First-principles data

At the DFT (PBEsol) level, BaCuSF in P4/nmm, #129 (cell parameters taken from BaCuSeF) shows a lowest optical-branch frequency at the BZ center (negative for an imaginary mode) of 26.84 cm^-1, an average high-frequency dielectric constant of 5.686 and an isotropically averaged refractive index n(λ → ∞) of 2.385.
According to DFT (PBEsol), Cu2S in Pn-3m, #224 has a V/N of 19.3 Å³ per atom. Experiment gives Cu2S (P43212) a volume of 15.02 Å³/atom (diffraction).